First-principles data

Crystal  Space group  System  Method  Remark  Result  experiment
Pb₃S₂Se  C2/c  -  r²SCAN  doubtful  effective mass of electrons 0.17 m_e  -
wurtzite BeO  P63mc  +2% uniaxial strain along [11-20]  MACE-MPA-0 (machine-learned potential)  -  average volume per atom 7.2 Å3/atom  unstrained BeO (P63mc): volume = 6.90 Å³/atom (diffraction)